Computed values

According to PET-OMat-S (machine-learned potential), RuGe [P6_3/mmc] has a formation energy of 0.26 eV per atom.

At the GGA-PBEsol level, sinoite (Si2N2O) ([001] axis strained uniaxially by +1%) (remark: without LO-TO splitting) shows a highest zone-center phonon frequency of 1060 cm⁻¹.

At the AM05 level, P4As [I4/mmm] shows a density of states within about 0.2 eV of the Fermi level of 0.356 states/eV per atom.

At the CHGNet 0.3.0 (machine-learned potential) level, IrCoSr3O6 [R-3c] (+4.5% biaxial strain parallel to (0001), zero out-of-plane strain) shows an energy relative to the unstrained cell of 30.06 meV/atom and a mean in-plane stress, positive in tension of 6.918 GPa.

According to GGA-PBEsol, CdPb3Te4 [R-3m] has a lowest optical phonon at the zone centre (negative if imaginary) of 40.33 cm⁻¹.

At the PET-OMat-S (machine-learned potential) level, IrMnB2P2 [P1] (under 6 GPa) (remark: doubtful: this method may have relaxed the cell to another structure than the given one) shows a volume of 11.0 Å³ per atom.

According to SevenNet-l3i5 (machine-learned potential), AuZnAl [F-43m] has a formation energy of -0.30 eV per atom.

At the PET-OMat-S (machine-learned potential) level, CoIr2Ru3 [P-3m1] shows a formation energy of 0.08 eV per atom.

According to r²SCAN+rVV10, VInSr2O6 [P4/mmm] has a density of states within about 0.2 eV of the Fermi level of 0.076 states/eV per atom.

According to r²SCAN, ZnTe [F-43m] has a shear modulus (Hill average) of 25.38 GPa, a Young's modulus (Hill average) of 65.18 GPa, an elastic constant C11 of 73.08 GPa, an elastic constant C12 of 38.86 GPa and an elastic constant C44 of 33.07 GPa. Experiment gives it a shear modulus of 23.5 GPa, a Young's modulus of 61.1 GPa, a C11 of 71.1 GPa (298 K), a C12 of 40.9 GPa (cubic) and a C44 of 31.15 GPa (cubic, single crystal, 298 K).

At the DFT-LDA level, Pd6Ge2Si [P-62c] (remark: doubtful: it includes the strain energy of another functional's geometry) shows an energy relative to the P-62m order with 50% unlike pairs of 30.62 meV/atom.

According to EAM (force field), AgW3 [P2/m] (under 2.5 GPa) has a volume of 16.6 Å³ per atom.

At the DFT-LDA level, ordered W0.5Mo0.5SSe [P-6m2] shows a calculated smallest direct gap of 1.161 eV. When W0.5Mo0.5SSe (alloy, P63/mmc) is measured, the optical gap is 1.74 eV (nanostructure, UV-Vis absorbance).

According to MACE-MPA-0 (machine-learned potential), Al2Co2Ti3 [C2/m] has a shear modulus (Hill average) of 36.41 GPa and a Young's modulus (Hill average) of 100.8 GPa.

At the GGA-PBEsol level, GaAuFe2 [Fm-3m] shows a formation energy of 0.09 eV per atom.

At the r²SCAN level, AlCuC2O6 [R-3] (biaxially strained by +0.75% in the (0001) plane) shows an energy relative to the unstrained cell of 0.962 meV/atom and a mean in-plane stress, positive in tension of 2.248 GPa.

According to GGA-PBEsol, Cd2MnDy4Li [R-3m] has a lattice constant a of 5.166 Å, a lattice constant c of 25.32 Å, a density of 7.975 g/cm³ and a mean distance to the nearest neighbour of 3.091 Å.

At the DFT-LDA level, Cu3Au-type ZnPt3 shows a density of states within about 0.2 eV of the Fermi level of 0.849 states/eV per atom and a mean Fermi velocity of 4.492 10⁵ m/s.

According to GGA-PBE, InScO3 [P63/mmc] has a formation energy of -2.48 eV per atom.

At the SCAN level, WMnP2 [P-6m2] (under 3 GPa) shows a calculated band gap of 0.00 eV.

At the PET-MAD-S 1.6 (machine-learned potential) level, Ag9InSnBi [P3m1] (-1% biaxial strain in the (0001) plane) shows a volume of 19.3 Å³ per atom.

According to GGA-PBEsol, Ta [Im-3m] has a volume of 17.7 Å³ per atom. When it is measured, the volume is 18.06 Å³/atom (diffraction).

According to HSE03, Cu2O [Pn-3m] (+1.2% biaxial strain in the (001) plane) has a calculated band gap of 1.77 eV. Experimentally, unstrained Cu2O (cubic, Pn-3m) has a band gap of 2.17 eV (298 K).

At the HSE06@PBE level, ordered SrZr0.5Hf0.5O3 [Amm2] (starting from the monoclinic Cm structure) shows a calculated band gap of 5.49 eV.